monoclinic intermetallic WNbMo2 [P2/m, No. 10] was studied in revPBE, where its mean atomic volume equals 17 Å³ per atom.
rhombohedral lithium tantalum rhodium oxide Li4TaRh3O8 [R-3m, No. 166] was studied in LAK, where its electronic density of states near the Fermi level (within about 0.4 eV) equals 0.201 states/eV per atom, its spin polarisation of the electronic states near the Fermi level equals 99.91 % and its maximum local spin moment equals 0.565 μ_B.
Within PET-OMAD-S+D3(BJ) (machine-learned potential), SnBiSbSe4 [I-4m2] (remark: without LO-TO splitting) is found to have a highest phonon wavenumber at q = 0 (without LO–TO splitting) of 160 cm⁻¹.
tetragonal tungsten sulfide WS2 [P42/mnm, No. 136] was studied in LDA (remark: without LO-TO splitting), where its highest phonon wavenumber at q = 0 (without LO–TO splitting) equals 507 cm⁻¹. When WS2 (P63/mmc) is measured, the highest zone-centre phonon is 438 cm⁻¹ (at 300 K, by infrared reflectance, on a pressed pellet).